compound	space group	case	functional	remark	result	experiment
CaPt3Al2	P6/mmm	-	optB88-vdW	-	electronic density of states near the Fermi level (within about 0.4 eV) 0.299 states/eV per atom	-
H3OBr	No. 160	-	r2SCAN+D3(BJ)	-	me* 0.37 m_e	-
KRbNbBr2I4	C2	-	PET-OMAD-S (machine-learned potential)	-	E_form -1.17 eV per atom	-
(110)-oriented PbSrSe2 surface	No. 123	12.3 Å film	HSE06	-	CBM depth below vacuum 2.68 eV	-
Al6Ag	No. 166	Pb_Ag defect, 1 in 4	LDA	doubtful: it includes the strain energy of another functional's geometry	ΔE_sub 1.58 eV	-
(10-10)-oriented CoRhLa6 surface	No. 148	9.7 Å film	PBEsol	-	electronic density of states near the Fermi level (within about 0.2 eV) 1.267 states/eV per atom	-
(001)-oriented CoGe surface	No. 62	6.0 Å film	PBEsol+DMFT	-	max. long-lived d moment (PM state) 0.189 μ_B; largest instantaneous d-shell moment m_inst 1.381 μ_B; quasiparticle mass enhancement factor m*/mb 1.391	-
(010)-oriented Ga3InN3As surface	No. 8	8.7 Å film	optB88-vdW	-	CBM depth below vacuum 4.90 eV	-
Sc4CNO2	I4/mmm	Y substituting for Sc (next to 1 C, 1 N and 4 O), 1 in 16	optB88-vdW	-	electronic density of states near the Fermi level (within about 0.4 eV) 0.208 states/eV per atom	-
CaSr4B3N6	No. 229	O_N defect, 1 in 12	MS-B86bl	doubtful: it includes the strain energy of another functional's geometry	ΔE_sub -2.36 eV	-
AlGa2AsSe3	No. 8	Hg_Al defect, 1 in 6	LDA	doubtful	total spin magnetic moment of the cell 0.007 μ_B; max. atomic spin moment ms 0.001 μ_B	-
Ga2CdO4	No. 111	v_O^0 defect, 28-atom cell	PBEsol	-	calculated width of the largest electronic gap close to EF 1.857 eV; calculated occupied-unoccupied gap 1.857 eV	undoped Ga2CdO4 (Fd-3m): band gap 3.5 eV (powder, diffuse reflectance)